Calculated properties

Task: estimate the MS-PBEl result for the (001) facet of Zr2VN2 (space group C2/m) (11.0 Å thick film) (remark: doubtful: differences from other cells or methods may come from unequal k-meshes, smearings or other settings).
Answer: maximum site-projected spin moment 2.008 μ_B

Q: What does HSE give for W3FeS4 (space group P-1)?
A: The maximum site-projected spin moment is 3.510 μ_B.

Q: What does HISS give for Ni2PbPtO6 (space group R3)?
A: The maximum site-projected spin moment is 1.725 μ_B.

Q: What does MVS give for a Ru dopant on a Fe site (RuFe) in Sr3HfFe2O9 (space group P-3m1) (1 out of 6) (remark: doubtful: the cells may differ in a second way, such as a distortion that only some of them made, so their differences needn't come from the stated change)?
A: The maximum site-projected spin moment is 3.827 μ_B.

Task: estimate the HSE result for fluorite AmO2.
Answer: maximum site-projected spin moment 4.929 μ_B

Task: estimate the optB86b-vdW+U result for the (11-20) facet of FrCrSe2 (space group R-3m) (5.8 Å thick film).
Answer: maximum site-projected spin moment 3.678 μ_B

Q: What does GGA-PBEsol give for a Sr dopant on a K site (SrK) in CsK2ScP2O8 (space group P-3m1) (1 out of 4)?
A: The maximum site-projected spin moment is 0.375 μ_B.

Q: What does GGA-PBEsol give for Ca4Ni4OF23 (space group P1)?
A: The maximum site-projected spin moment is 0.738 μ_B.

Task: estimate the r²SCAN result for a Bi dopant on a S site (BiS) in CsGdS2 (space group P63/mmc) (1 out of 16).
Answer: maximum site-projected spin moment 7.028 μ_B

Task: estimate the HSE result for a (100) film of Sr2RhCuO6 (about 10 Å thick, with C for the outermost O).
Answer: maximum site-projected spin moment 1.090 μ_B

Task: estimate the HSE result for the (100) facet of Cs2MnF2Cl4 (space group I4/mmm) (10.3 Å thick film).
Answer: maximum site-projected spin moment 2.837 μ_B

Task: estimate the GGA-PBEsol result for the (100) facet of FeIrPt6 (space group I4/mmm) (3.9 Å thick film) (remark: doubtful: the result may have an error that comes from the set-up or the analysis).
Answer: maximum site-projected spin moment 3.139 μ_B

Task: estimate the MS0 result for the (001) facet of γ-MnO2 (space group C2/m) (19.6 Å thick film) (remark: not the ground state).
Answer: maximum site-projected spin moment 2.749 μ_B

Task: estimate the GGA-PBEsol result for the (11-20) facet of RbEuS2 (space group R-3m) (4.1 Å thick film) (remark: doubtful: the result may have an error that comes from the set-up or the analysis).
Answer: maximum site-projected spin moment 6.352 μ_B

Q: What does r²SCAN give for the (100) facet of NaLi2CrO4 (space group I-42m) (5.0 Å thick film)?
A: The maximum site-projected spin moment is 0.819 μ_B.

Q: What does GGA-PBEsol give for a Sb dopant on a Ca site (SbCa) in brownmillerite Ca2Al2O5 (1 out of 8) (remark: doubtful: the result may have an error that comes from the set-up or the analysis)?
A: The maximum site-projected spin moment is 0.155 μ_B.

Task: estimate the WC result for the (100) facet of BaFeRhAs2 (space group I-4m2) (4.0 Å thick film).
Answer: maximum site-projected spin moment 2.235 μ_B

Q: What does HSEsol give for Li2UN2 (space group P-3m1)?
A: The maximum site-projected spin moment is 1.946 μ_B.

Task: estimate the r²SCAN result for Sr substituting for Rb in Rb2LiInF6 (space group Fm-3m) (1 in 8) (remark: doubtful: differences from other cells or methods may come from unequal k-meshes, smearings or other settings).
Answer: maximum site-projected spin moment 0.019 μ_B

Task: estimate the r²SCAN result for VRu2Si (space group P4/mmm).
Answer: maximum site-projected spin moment 1.079 μ_B

Task: estimate the sX-LDA result for a neutral missing Se atom (VSe) (next to 1 Mn and 2 Pt) in a sheet of MnPt2Se6 (periodic cell with 27 atoms).
Answer: maximum site-projected spin moment 4.511 μ_B

Task: estimate the HISS result for the (11-20) surface of FrRuF6 (space group R-3m) (4.1 Å film).
Answer: maximum site-projected spin moment 1.979 μ_B

Q: What does BEEF-vdW give for Sr4MoAlO8 (space group Cmmm) (remark: doubtful: differences from other cells or methods may come from unequal k-meshes, smearings or other settings)?
A: The maximum site-projected spin moment is 0.783 μ_B.

Q: What does GGA-PBEsol give for a neutral N interstitial (N(i)) in Hf5CrN6 (space group P2/m) (periodic cell with 24 atoms) (remark: doubtful: the result may have an error that comes from the set-up or the analysis)?
A: The maximum site-projected spin moment is 1.441 μ_B.

Task: estimate the HSE result for the (010) facet of Ba2CoN2 (space group C2/m) (11.2 Å thick film) (remark: doubtful: the cells may be in different spin or electronic states, so their differences needn't come from the stated change).
Answer: maximum site-projected spin moment 2.052 μ_B

Task: estimate the BEEF-vdW result for Rb2CdNiF6 (space group Fm-3m) (remark: not the ground state).
Answer: maximum site-projected spin moment 1.688 μ_B

Q: What does HISS give for the (010) surface of Cs4RuO4 (space group C2/m) (13.2 Å film)?
A: The maximum site-projected spin moment is 1.193 μ_B.

Task: estimate the GGA-PBEsol result for the (010) surface of Ca5MnP4 (space group Cm) (4.0 Å film) (remark: not the ground state).
Answer: maximum site-projected spin moment 3.764 μ_B

Q: What does HSE give for the (010) facet of GdNbO4 (space group P2/c) (10.9 Å thick film)?
A: The maximum site-projected spin moment is 6.935 μ_B.

Q: What does MS1 give for Na2MnSnSe4 (space group I-4)?
A: The maximum site-projected spin moment is 4.314 μ_B.

Task: estimate the HSE result for BaRuO4 (space group I41/a) (remark: not the ground state).
Answer: maximum site-projected spin moment 1.140 μ_B

In experiments on CoPO4 (Pnma), the ordered moment is 3.1 μB (for Co, neutron powder diffraction).
Q: What does AM05+U give for olivine CoPO4 (remark: not the ground state)?
A: The maximum site-projected spin moment is 3.219 μ_B.